formula; space group; theory; remark; E_f [eV per atom]; observed
MgCd2Hg3Te6; P3m1; DFT-PBEsol; -; -0.33; -
CsAuS2; P4/mbm; r2SCAN+D3(BJ); doubtful: it includes the strain energy of another functional's geometry; -0.75; -
Ru2CuAl; P4/mmm; DFT-HSE06; doubtful: it includes the strain energy of another functional's geometry; -0.17; -
La2YLuPSbBi2; Pm; DFT-r2SCAN; -; -1.32; -
VSiGe; P3_212; r2SCAN+rVV10; doubtful: it includes the strain energy of another functional's geometry; -0.30; -
K2Li2MgZnTe4; Cm; LAK; doubtful: it includes the strain energy of another functional's geometry; -1.04; -
BaIr2Ni; R3m; DFT-HSE06; -; -0.09; -
Hf2RuRh; P4/mmm; DFT (LDA); -; -0.82; -
IrGe; P2_13; DFT-HSE06; -; -0.29; IrGe (Pnma): formation enthalpy -66.21 kJ/mol (direct synthesis calorimetry)
CaNiC2; Amm2; DFT-r2SCAN; -; -0.32; -
TiNb5N6; P-62m; DFT-HSE06; -; -1.34; -
AuCu3Li4; P4/mmm; DFT-PBEsol; -; -0.12; -
GaIn3Sb3As; Pmm2; vdW-DF3-opt1; -; -0.09; -
Co4PtNi; P6/mmm; DFT-HSE06; -; -0.23; -
YHf2N3; P-3m1; SCAN+rVV10; -; -2.07; -
Al3GaSiO8; Cm; DFT-PBEsol; -; -2.76; -
CsRbLi4BiSb; Pmm2; DFT-r2SCAN; -; -0.66; -
In3BiTe4; I4/mmm; DFT-HSE06; -; -0.28; -
PtCu6Zn; P4/mmm; TPSS; doubtful: it includes the strain energy of another functional's geometry; -0.11; -
Y3HfZn4; P4/mmm; DFT-PBEsol; -; -0.30; -
Ta2Al3Si; Fmmm; RPA@r2SCAN; -; -0.01; -
Ca2MgIn3Zn4; C222; DFT-PBEsol; -; -0.26; -
MgCrH6; R-3; MS-PBEl; doubtful: it includes the strain energy of another functional's geometry; 0.33; -
MgAgAs; P4/nmm; DFT (LDA); doubtful: it includes the strain energy of another functional's geometry; -0.29; -